Computed values

crystal	symmetry	system	observed	method	remark	result
WGeSi	I4mm, tetragonal	-	-	RPBE	-	density of electronic states g(E) within roughly 0.2 eV on either side of the Fermi level 0.187 states/eV per atom
niobium titanium oxide (NbTiO4)	P4/mmm, tetragonal	+1.6% [001] uniaxial strain	-	PBEsol	-	average lateral strain -0.285 %
lithium tantalum niobium oxide (Li2TaNbO6)	R-3, rhombohedral	ε_biax = -1.5% in the (0001) plane	-	PBE	-	softest optical mode frequency at q = 0 (negative if unstable) -97.43 cm⁻¹
quartz (SiO2)	P3221, trigonal	at p = 4 GPa	SiO2 (P42/mnm) at ambient pressure: optical gap 8.75 eV (single crystal, 290 K, optical absorption threshold)	HSEsol	-	calculated min. direct gap 8.170 eV
Fe-Cu-Ni compound Fe2CuNi5	Pmmm, orthorhombic	ε_biax = -0.5% in the (001) plane	-	RPBE	-	magnetic moment per atom 1.13 μ_B/atom
rock-salt HfN	Fm-3m, cubic	ε_biax = -1.5% in the (001) plane	-	LDA	-	density of electronic states g(E) within roughly 0.2 eV on either side of the Fermi level 0.284 states/eV per atom; average band velocity magnitude at EF 11.41 10⁵ m/s; strain energy 12.90 meV atom⁻¹; mean in-plane stress σ∥ (positive = tensile) -12.70 GPa
CsCl-type RuSi	Pm-3m, cubic	-	RuSi (P213): band gap 0.26 eV (electrical transport)	PW91	-	calculated electronic band gap 0.00 eV
zirconium molybdenum nitride (ZrMoN2)	P-3m1, trigonal	+2% [1-100] uniaxial strain	-	PBEsol	-	density of electronic states g(E) within roughly 0.2 eV on either side of the Fermi level 0.338 states/eV per atom; average band velocity magnitude at EF 3.382 10⁵ m/s; strain energy 4.937 meV atom⁻¹; uniaxial stress (+ tensile, − compressive) 7.674 GPa
cubic perovskite BaTiO3	-	uniaxially strained by +4.5% along [001], zero transverse strain	-	PBE	-	strain energy 19.92 meV atom⁻¹; uniaxial stress (+ tensile, − compressive) 9.929 GPa
yttrium aluminum oxide (YAlO3)	P3m1, trigonal	-	-	r²SCAN	-	hole eff. mass (directional harmonic avg.) 1.334 m₀
tungsten molybdenum oxide (W3MoO12)	I4mm, tetragonal	+2% [110] uniaxial strain	-	PET-OMat-S (machine-learned potential)	-	volume 14.4 Å³ per atom
rubidium tantalum niobium oxide (Rb2TaNbO6)	Fm-3m, cubic	cell parameters taken from K2TaNbO6	-	SCAN	doubtful	hole eff. mass (directional harmonic avg.) 1.409 m₀